Simulation summary

## Pt2B (space group Fddd), neutral Pt vacancy, 24-atom cell
rev-vdW-DF2 results
N(E) within ~0.4 eV of E$_{F}$: 0.294 states/eV per atom

## tetragonal HfVGe(100) surface (space group P4/nmm, No. 129), t$_{film}$ = 11.0 Å
PET-MAD-S 1.6 (machine-learned potential) results
γ$_{surf}$: 2.5 J/m²

## hexagonal Ti$_{17}$Sn (space group P6/mmm, No. 191), two dopants in close proximity
DFT-LDA results
remark: doubtful: it includes the strain energy of another functional's geometry
pairwise interaction energy ΔE$_{int}$ (positive = repulsive): 0.641 eV

## tetragonal Nb$_{6}$WRh(100) surface (space group I4/mmm, No. 139), t$_{film}$ = 11.4 Å
r2SCAN+SOC results
workfunction: 4.4 eV

## SrAg2S2 (space group I41/amd), neutral Ag vacancy, 30-atom cell, from the pure elements
r2SCAN meta-GGA results
E$_{form}$: 1.3 eV

## cubic Nb$_{6}$PtAl (space group Pm$\bar{3}$, No. 200), neutral vacancy on the niobium sublattice, 32-atom cell, μ$_{i}$ = μ$_{i}$(pure element)
r2SCAN+SOC results
remark: doubtful: it includes the strain energy of another functional's geometry
E$_{form}$: 2.4 eV

## orthorhombic Pd$_{3}$In$_{2}$As (space group Cmc2$_{1}$, No. 36)
DFT (PBEsol) results
Debye characteristic temperature from elastic data: 232.9 K

## hexagonal Ag$_{3}$Cu(0001) surface (space group P6$_{3}$/mmc, No. 194), t$_{film}$ = 9.1 Å
SG4 results
workfunction: 4.5 eV

## rhombohedral RaB$_{2}$SnO$_{6}$ (space group R$\bar{3}$, No. 148), substitutional sulfur impurity at the oxygen site, 1 out of 18
HSE06 hybrid DFT results
unit-cell edge length a: 5.118 Å
c: 18.42 Å
mean dopant–nearest-neighbour distance: 1.854 Å
ΔV/V (per-atom volumes): 4.221 %

## tetragonal TiNb$_{4}$Mo$_{5}$(110) surface (space group P4/mmm, No. 123), t$_{film}$ = 9.0 Å
r2SCAN+SOC results
remark: doubtful: it includes the strain energy of another functional's geometry
γ$_{surf}$: 2.6 J/m²

## tetragonal PtNi$_{3}$CuAl$_{3}$ (space group P4mm, No. 99), substitutional iron impurity at the platinum site, 1 out of 4
rev-vdW-DF2 results
remark: doubtful: it includes the strain energy of another functional's geometry
ΔE$_{sub}$: 1.4 eV

## orthorhombic HfFe$_{5}$B$_{2}$ (space group Immm, No. 71), substitutional manganese impurity at the iron site (9-fold site), 1 out of 15
BLYP results
N(E) within ~0.4 eV of E$_{F}$: 0.624 states/eV per atom
degree of spin polarisation around E$_{F}$: -11.81 %
net spin magnetization integrated over the cell: 28.19 Bohr magnetons
maximum spin magnetic moment on a single atom: 2.058 Bohr magnetons

## triclinic Ag$_{3}$Zn$_{4}$Al$_{4}$ (space group P$\bar{1}$, No. 2)
HISS results
N(E) within ~0.4 eV of E$_{F}$: 0.246 states/eV per atom

## TaWSi4 (space group P4/mmm), (110) surface, 6.8 Å film
HSE06 hybrid DFT results
N(E) within ~0.2 eV of E$_{F}$: 0.536 states/eV per atom

## cubic TiRhCo$_{4}$ (space group F$\bar{4}$3m, No. 216), substitutional zirconium impurity at the titanium site, 1 out of 4
r2SCAN meta-GGA results
remark: doubtful
unit-cell edge length a: 6.667 Å
average distance from the dopant site to its 16 nearest neighbors: 2.830 Å
ΔV/V (per-atom volumes): 1.591 %

## trigonal Th$_{2}$N$_{2}$S(11$\bar{2}$0) surface (space group P$\bar{3}$m1, No. 164), t$_{film}$ = 15.9 Å
r2SCAN meta-GGA results
computed band gap: 1.8 eV

## Ti4Hf2Ir4Co2AlGa3 (space group Fmm2)
r2SCAN meta-GGA results
N(E) within ~0.4 eV of E$_{F}$: 0.690 states/eV per atom
ΔH$_{mix}$ relative to Ti$_{2}$HfIr$_{2}$CoAl$_{2}$ (P$\bar{4}$m2) and Ti$_{2}$HfIr$_{2}$CoGa$_{2}$ (P$\bar{4}$m2): 2.355 meV atom⁻¹

## TiRh3 (space group Pm-3m), Pd substituting for Rh, 1 in 24
r2SCAN meta-GGA results
ΔE$_{sub}$: 0.1 eV

## AgAu3O6 (space group P1)
r2SCAN meta-GGA results
m$_{e}$*: 1.26 m_e

## orthorhombic Pt$_{4}$Pd$_{3}$(100) surface (space group Immm, No. 71), t$_{film}$ = 6.9 Å
DFT (PBEsol) results
workfunction: 5.0 eV

## monoclinic AgGeAsO$_{5}$ (space group C2/c, No. 15), neutral vacancy on the silver sublattice, 32-atom host supercell
r2SCAN meta-GGA results
net spin magnetization integrated over the cell: 1 Bohr magnetons
maximum spin magnetic moment on a single atom: 0.196 Bohr magnetons

## hexagonal Hf$_{2}$Co$_{3}$Al(10$\bar{1}$0) surface (space group P6$_{3}$/mmc, No. 194), t$_{film}$ = 4.3 Å
r2SCAN meta-GGA results
remark: doubtful: the cells may be in different spin or electronic states, so their differences needn't come from the stated change
N(E) within ~0.2 eV of E$_{F}$: 1.056 states/eV per atom

## hexagonal perovskite Ba$_{5}$Nb$_{4}$O$_{15}$, substitutional gold impurity at the niobium site (6-fold site), 1 out of 4
HSE06 hybrid DFT results
unit-cell edge length a: 5.779 Å
c: 11.81 Å
average distance from the dopant site to its 6 nearest neighbors: 2.004 Å
ΔV/V (per-atom volumes): -0.494 %

## eulytine (bismuth orthosilicate), substitutional cadmium impurity at the silicon site, 1 out of 6
DFT (PBEsol) results
remark: doubtful
net spin magnetization integrated over the cell: 0.363 Bohr magnetons
maximum spin magnetic moment on a single atom: 0.019 Bohr magnetons

## tetragonal Sc$_{4}$ZrZn(110) surface (space group P4/mmm, No. 123), t$_{film}$ = 4.5 Å
r2SCAN+D3(BJ)-ATM results
workfunction: 3.2 eV

## tetrataenite (NiFe)
r2SCAN meta-GGA results
N(E) within ~0.4 eV of E$_{F}$: 0.623 states/eV per atom
degree of spin polarisation around E$_{F}$: -57.17 %
maximum spin magnetic moment on a single atom: 2.956 Bohr magnetons
experimental value: NiFe (alloy, Fm-3m): ordered moment 2.6 μB (for Fe, neutron diffuse scattering)

## tetragonal NiPtCu$_{6}$ (space group P4/mmm, No. 123)
DFT-LDA results
N(E) within ~0.4 eV of E$_{F}$: 0.622 states/eV per atom

## rhombohedral Ba$_{2}$Pt$_{6}$BGe (space group R$\bar{3}$m, No. 166), substitutional sulfur impurity at the boron site, 1 out of 4
DFT (PBEsol) results
ΔE$_{sub}$: 0.4 eV

## monoclinic Ga$_{2}$Al$_{4}$N$_{5}$As (space group Cm, No. 8), substitutional sulfur impurity at the nitrogen site (site 2 of 5), 1 out of 10
DFT (PBEsol) results
N(E) within ~0.4 eV of E$_{F}$: 0.121 states/eV per atom

## hexagonal HfBC (space group P$\bar{6}$m2, No. 187)
DFT (PBEsol) results
volume per atom: 9 Å3/atom

## tetragonal Sr$_{5}$Pt$_{2}$Sn (space group I4/mcm, No. 140)
HSE06 hybrid DFT results
formation energy: -0.7 eV atom⁻¹

## triclinic Cu$_{2}$Au$_{3}$Sn (space group P1, No. 1)
r2SCAN meta-GGA results
average distance between Cu and its 12 nearest neighbours: 2.876 Å